DFT results

Formula, Space group, Case, Theory, Remark, Result, experiment
V2IrNi2Si4, P3m1, "+2% uniaxial strain along [0001], other dimensions held", rMS-RPBEl, -, net spin moment 0.19 μB per atom, -
C23H25NO4, P-1, at 2 GPa, non-SCC DFTB+LJ (tight binding), -, computed band-gap energy 2.29 eV, -
Ba3Sr2CaPd3Ag3, "C2, #5", +1% biaxial strain in the (100) plane, r2SCAN, -, mean atomic volume 30.9 A^3/atom, -
C3H3N7S3, "P-1, #2", at 3 GPa, HISS, -, computed band-gap energy 1.61 eV, -
SnZnSe2, "P3m1, #156", -, mBEEF, doubtful: it includes the strain energy of another functional's geometry, formation energy from the elements -0.41 eV/atom, -
Rb4CuAgP2, Cm, -, HSE06, -, total energy with respect to the C2/m configuration with 100% unlike-atom pairs 1.291 meV/atom, -
Sr3V2Se7, "I4/mmm, #139", at 1.5 GPa, BEEF-vdW, -, DOS within ~0.4 eV of E_F 0.596 states/eV per atom; electron spin polarization in an energy window around E_F 68.66 %; largest local magnetic moment (spin contribution) 1.221 μB, -
Zr3PtNiMnAl3, "P-6, #174", -, r2SCAN, -, formation energy from the elements -0.69 eV/atom, -
La4PtCu2Pd, Pmm2, -, PET-OMat-S (machine-learned potential), -, mean atomic volume 25.6 A^3/atom, -
Ba2CdS3, Pnma, -, r2SCAN, -, mean atomic volume 28.6 A^3/atom, volume = 27.77 Å³/atom (diffraction)
Co4Cu5, "I4/mmm, #139", -, SOGGA, -, DOS within ~0.2 eV of E_F 0.985 states/eV per atom; electron spin polarization in an energy window around E_F -65.89 %; largest local magnetic moment (spin contribution) 1.505 μB, -
Sr3MnFeO7, I4mm, -, HSE12s, -, DOS within ~0.4 eV of E_F 0.069 states/eV per atom; electron spin polarization in an energy window around E_F 100 %; largest local magnetic moment (spin contribution) 3.813 μB, -
CaLaSe2, "P4/mmm, #123", "+1.5% biaxial strain in the (001) plane, other dimensions held", HSE06, -, computed band-gap energy 0.00 eV, -
Ca2Hg3Cu2, "C2/m, #12", -, r2SCAN, -, mean first-shell distance ⟨R⟩ for the Hg site 3.054 angstrom, -
Rh4Sb4SeS3, "R3, #146", -, HSE06, -, mean atomic volume 18.6 A^3/atom, -
CoPd2PtSe6, "R-3, #148", -, HSE06, -, DOS within ~0.2 eV of E_F 0.364 states/eV per atom, -